First-principles data

ZnSiN2 [R3m]; GW (G0W0 from PBE); computed smallest valence-to-conduction band gap at the same k-point 1.814 eV
ordered W₀.₅Mo₀.₅SSe [P3m1], -1.2% biaxial strain in the (0001) plane; GFN1-xTB (tight binding); computed smallest valence-to-conduction band gap at the same k-point 1.378 eV; vs observed: W0.5Mo0.5SSe (alloy, P63/mmc): optical gap 1.74 eV (nanostructure, UV-Vis absorbance)